compound, symmetry, case, method, remark, result, expt.
SrSbPO6, "P312, trigonal", -, DFT-PBEsol, -, elastic constant C33 139.5 GPa; elastic constant C44 46.63 GPa; Poisson's ratio (Hill average) 0.288; longitudinal speed of sound in a polycrystal 6.398 km/s; transverse speed of sound in a polycrystal 3.491 km/s; elastic Debye temperature 496.6 K, -
L12 FePt3, -, +3% uniaxial strain along [110], MEAM (force field), not the ground state, lowest optical phonon at the zone centre (negative if imaginary) 111.1 cm⁻¹, -
TiTaCu2Ge4, "P4mm, tetragonal", -, DFT-PBEsol, -, elastic constant C33 222.2 GPa; elastic constant C44 103.3 GPa; Poisson's ratio (Hill average) 0.246; longitudinal speed of sound in a polycrystal 5.418 km/s; transverse speed of sound in a polycrystal 3.146 km/s; elastic Debye temperature 424.6 K, -
CaMg3Rh4N4, I-42m, -, PET-MAD-S 1.6 (machine-learned potential), -, bulk modulus 149 GPa, -
PdAgCu, "P3m1, trigonal", -, DFT-r2SCAN, -, lattice constant a 2.778 Å; lattice constant c 6.560 Å; density 10.52 g/cm³; mean distance to the nearest neighbour 2.630 Å, -
antiperovskite Y3TlC, -, -, WC, -, calculated band gap 0.0 eV, -
Ga2Al2N3As, "P3m1, trigonal", at 20 GPa, DFT-PBEsol, without LO-TO splitting, highest zone-center phonon 763 cm⁻¹, -
Cu2GaAlTe4, "I-42m, tetragonal", on the lattice of Cu2InAlTe4, DFT-PBEsol, doubtful: the gap is so narrow that the bands may be crossed or inverted, calculated band gap 0.1 eV, "Cu2GaAlTe4 (alloy, I-42d): band gap 1.45 eV (nanostructure)"
Sn3Te2Se, "R32, rhombohedral", -, DFT-r2SCAN, -, density 6.237 g/cm³; mean distance to the nearest neighbour 3.119 Å; lattice constant a 7.219 Å; lattice constant c 12.22 Å; mean distance from the Sn site to its 6 nearest neighbours 3.155 Å, -
Cs3PS3, "R3m, rhombohedral", -1.5% uniaxial strain along [1-100], TM, -, "energy relative to the unstrained cell 0.580 meV/atom; uniaxial stress, positive in tension -0.352 GPa", -
MgI2, I-42d, -, DFT-PBEsol, -, lowest optical phonon at the zone centre (negative if imaginary) 32.89 cm⁻¹; mean electronic relative permittivity 3.584; long-wavelength refractive index (mean over directions) 1.893; birefringence (extraordinary less ordinary index) 0.014, -
Nb5Ag, "Cmmm, orthorhombic", -3% uniaxial strain along [100], DFT-PBEsol, without LO-TO splitting, highest zone-center phonon 238 cm⁻¹, -
Y2PtAu, "Amm2, orthorhombic", -, r2SCAN+SOC, -, density of states within about 0.2 eV of the Fermi level 0.577 states/eV per atom; mean Fermi velocity 4.329 10⁵ m/s, -
Zn2C, "P6_3/mmc, hexagonal", -, SevenNet-0 (machine-learned potential), -, elastic constant C44 12.18 GPa; Poisson's ratio (Hill average) 0.344; longitudinal speed of sound in a polycrystal 4.317 km/s; transverse speed of sound in a polycrystal 2.105 km/s; elastic Debye temperature 294.3 K, -
MgZr3N, "Pmmm, orthorhombic", -, DFT-r2SCAN, -, lattice constant a 3.330 Å; lattice constant b 4.427 Å; lattice constant c 6.490 Å; density 5.415 g/cm³; mean distance to the nearest neighbour 2.435 Å; shortest distance from N to its first shell of neighbours 2.213 Å, -
α-quartz GeO2, -, -, DFT-PBEsol, without LO-TO splitting, highest zone-center phonon 903 cm⁻¹, highest zone-centre phonon 960 cm⁻¹ (Raman)